Calculated properties

## MgSnCTe (#160)
PET-OMat-S (machine-learned potential) results
G_VRH: 24.63 GPa
polycrystalline Young's modulus (Hill): 64.01 GPa
elastic tensor component C11: 94.37 GPa
elastic tensor component C12: 32.34 GPa
elastic tensor component C13: 25.56 GPa
elastic tensor component C33: 125.6 GPa

## BaLiAgGeSe4 (I-4)
r²SCAN+D3(BJ)-ATM results
G_VRH: 17.95 GPa
polycrystalline Young's modulus (Hill): 46.91 GPa
frequency of the highest optical mode at Γ in the computed cell: 326.3 cm^-1
ΔH_mix relative to BaAg2GeSe4 (I222) and BaLi2GeSe4 (I222): 2.002 meV per atom
ν_VRH: 0.307
polycrystalline longitudinal elastic wave velocity v_l: 3.538 km/s

## ordered K0.5Na0.5H (#123)
PET-OMAD-S (machine-learned potential) results
G_VRH: 13.10 GPa
polycrystalline Young's modulus (Hill): 31.02 GPa
ΔH_mix relative to NaH (Fm-3m) and KH (Fm-3m): 46.92 meV per atom
ν_VRH: 0.184
polycrystalline longitudinal elastic wave velocity v_l: 4.818 km/s
v_t (polycrystal): 2.999 km/s

## MoRuAl4 (#65)
PET-OMAD-S (machine-learned potential) results
G_VRH: 57.28 GPa
polycrystalline Young's modulus (Hill): 152.4 GPa
ν_VRH: 0.330
polycrystalline longitudinal elastic wave velocity v_l: 6.194 km/s
v_t (polycrystal): 3.121 km/s
Debye temperature (elastic): 428.7 K

## ordered Ta0.5Nb0.5P (#8)
PET-OMat-S (machine-learned potential) results
G_VRH: 111.7 GPa
polycrystalline Young's modulus (Hill): 281.7 GPa
ν_VRH: 0.261
polycrystalline longitudinal elastic wave velocity v_l: 6.308 km/s
v_t (polycrystal): 3.585 km/s
Debye temperature (elastic): 470.4 K

## In6AsP2Sb3 (#157)
DFT-PBE results
remark: doubtful: the k-mesh, or the interpolation on it, may be too coarse
G_VRH: 22.19 GPa
polycrystalline Young's modulus (Hill): 56.89 GPa
ν_VRH: 0.282
theoretical Vickers hardness (H_v, empirical model): 3.350 GPa
polycrystalline longitudinal elastic wave velocity v_l: 3.758 km/s
v_t (polycrystal): 2.070 km/s

## Pb2Ge2TeSe3 (#8)
DFT (LDA) results
G_VRH: 20.38 GPa
polycrystalline Young's modulus (Hill): 53.40 GPa
frequency of the highest optical mode at Γ in the computed cell: 167.8 cm^-1
ν_VRH: 0.310
polycrystalline longitudinal elastic wave velocity v_l: 3.191 km/s
v_t (polycrystal): 1.675 km/s

## Zr3Ti2VC6 (#12)
PET-OMAD-S (machine-learned potential) results
G_VRH: 163.8 GPa
polycrystalline Young's modulus (Hill): 401.0 GPa
ν_VRH: 0.224
polycrystalline longitudinal elastic wave velocity v_l: 8.648 km/s
v_t (polycrystal): 5.156 km/s
Debye temperature (elastic): 762.6 K

## Rb4PdPtC4 (#12)
PET-MAD-S 1.6+D3(BJ) (machine-learned potential) results
G_VRH: 16.86 GPa
polycrystalline Young's modulus (Hill): 44.33 GPa
frequency of the highest optical mode at Γ in the computed cell: 1810 cm^-1
ν_VRH: 0.315
polycrystalline longitudinal elastic wave velocity v_l: 3.719 km/s
v_t (polycrystal): 1.933 km/s

## ordered HgSe0.5S0.5 (#115)
DFT-PBE results
remark: doubtful
G_VRH: 13.38 GPa
polycrystalline Young's modulus (Hill): 36.64 GPa
ν_VRH: 0.369
polycrystalline longitudinal elastic wave velocity v_l: 2.959 km/s
v_t (polycrystal): 1.348 km/s
Debye temperature (elastic): 147.4 K

## In2GeSiO7 (#8)
SevenNet-l3i5 (machine-learned potential) results
G_VRH: 50.50 GPa
polycrystalline Young's modulus (Hill): 134.4 GPa
ν_VRH: 0.331
polycrystalline longitudinal elastic wave velocity v_l: 6.214 km/s
v_t (polycrystal): 3.124 km/s
Debye temperature (elastic): 444.7 K

## La2TaSbO8 (#8)
SevenNet-0 (machine-learned potential) results
G_VRH: 60.14 GPa
polycrystalline Young's modulus (Hill): 155.0 GPa
frequency of the highest optical mode at Γ in the computed cell: 771.8 cm^-1
ν_VRH: 0.289
polycrystalline longitudinal elastic wave velocity v_l: 5.388 km/s
v_t (polycrystal): 2.935 km/s

## ordered Sn0.125Si0.375Ge0.5 (#215)
DFT-r2SCAN results
G_VRH: 54.32 GPa
polycrystalline Young's modulus (Hill): 131.2 GPa
ΔH_mix relative to SiGe (F-43m) and SnGe (F-43m): 41.83 meV per atom
ν_VRH: 0.208
theoretical Vickers hardness (H_v, empirical model): 8.203 GPa
polycrystalline longitudinal elastic wave velocity v_l: 5.749 km/s

## Cd2HgZnS4 (#156)
MACE-MPA-0 (machine-learned potential) results
G_VRH: 16.70 GPa
polycrystalline Young's modulus (Hill): 45.27 GPa
elastic tensor component C11: 72.85 GPa
elastic tensor component C12: 43.09 GPa
elastic tensor component C13: 35.21 GPa
elastic tensor component C33: 97.83 GPa

## ordered GaSb0.25As0.75 (#215)
PET-OMat-S (machine-learned potential) results
G_VRH: 35.13 GPa
polycrystalline Young's modulus (Hill): 86.65 GPa
elastic tensor component C11: 87.32 GPa
elastic tensor component C12: 37.55 GPa
elastic tensor component C44: 44.27 GPa
ν_VRH: 0.233

## La2YS3 (#71)
PET-OMAD-S (machine-learned potential) results
G_VRH: 31.31 GPa
polycrystalline Young's modulus (Hill): 84.48 GPa
frequency of the highest optical mode at Γ in the computed cell: 263.9 cm^-1
ΔH_mix relative to LaS (Fm-3m) and YS (Fm-3m): 17.82 meV per atom
ν_VRH: 0.349
polycrystalline longitudinal elastic wave velocity v_l: 4.928 km/s

## Al5InPAs5 (Pm)
PET-MAD-S 1.6 (machine-learned potential) results
G_VRH: 37.57 GPa
polycrystalline Young's modulus (Hill): 94.99 GPa
frequency of the highest optical mode at Γ in the computed cell: 385.9 cm^-1
ΔH_mix relative to In6PAs5 (Pm) and Al6PAs5 (Pm): 12.59 meV per atom
ν_VRH: 0.264
theoretical Vickers hardness (H_v, empirical model): 5.673 GPa

## AgAlSb4O12 (#10)
SevenNet-l3i5 (machine-learned potential) results
G_VRH: 45.18 GPa
polycrystalline Young's modulus (Hill): 121.0 GPa

## Cu
EAM (force field) results
G_VRH: 47.95 GPa
polycrystalline Young's modulus (Hill): 128.9 GPa
elastic tensor component C11: 170.0 GPa
elastic tensor component C12: 121.8 GPa
elastic tensor component C44: 75.80 GPa
ν_VRH: 0.344
experiment: shear modulus = 44 GPa (approximate), Young's modulus = 125 GPa (fcc), C11 = 168 GPa (fcc, single crystal), C12 = 121.4 GPa (cubic, single crystal, 298 K), C44 = 75.46 GPa (fcc, 300 K, resonant ultrasound spectroscopy), Poisson's ratio = 0.35 (298 K)

## Ga4AlAs4Sb (Imm2)
PET-OMat-S (machine-learned potential) results
G_VRH: 36.02 GPa
polycrystalline Young's modulus (Hill): 89.38 GPa

## Sn2Ge7Si3 (#156)
GFN1-xTB (tight binding) results
G_VRH: 27.35 GPa
polycrystalline Young's modulus (Hill): 72.41 GPa
elastic tensor component C11: 105.6 GPa
elastic tensor component C12: 49.81 GPa
elastic tensor component C13: 43.71 GPa
elastic tensor component C33: 131.8 GPa

## Ge5Si7 (Cm)
PET-OMat-S (machine-learned potential) results
G_VRH: 54.53 GPa
polycrystalline Young's modulus (Hill): 131.1 GPa
ν_VRH: 0.202
theoretical Vickers hardness (H_v, empirical model): 8.234 GPa

## Zr4TiCN4 (#71)
PET-OMAD-S (machine-learned potential) results
G_VRH: 142.8 GPa
polycrystalline Young's modulus (Hill): 357.4 GPa
ν_VRH: 0.251
experiment: Zr4TiCN4 (alloy, Fm-3m): Young's modulus = 430 GPa (sound velocity), Poisson's ratio = 0.23 (sound velocity)

## Pb2TiVO6 (#123)
SevenNet-l3i5 (machine-learned potential) results
G_VRH: 69.41 GPa
polycrystalline Young's modulus (Hill): 182.4 GPa
elastic tensor component C11: 227.7 GPa
elastic tensor component C12: 122.1 GPa
elastic tensor component C13: 127.8 GPa
elastic tensor component C33: 263.5 GPa